DFT results

* strontium lithium nitridoaluminate (P1̄, triclinic): PBE a 5.879 angstrom, cell length b 7.527 angstrom, unit-cell edge length c 9.987 angstrom, lattice angle α 83.65 deg, lattice angle β 76.83 deg, lattice angle γ 79.59 deg
* Rb2CuCl4 (Cmce): AM05 a 15.650 angstrom, cell length b 7.221 angstrom, unit-cell edge length c 7.223 angstrom [observed: a = 15.534, b = 7.197, c = 7.187 Å (diffraction, on the paper's own axes)]
* thallium selenoiodide (P4/mnc, tetragonal): AM05 a 9.344 angstrom, unit-cell edge length c 9.798 angstrom [observed: a = 9.18, c = 9.68 Å]
* L21 Rh₂MnGe: r²SCAN+rVV10 a 6.016 angstrom [observed: a = 6.04 Å (L2_1 Heusler, X-ray powder diffraction)]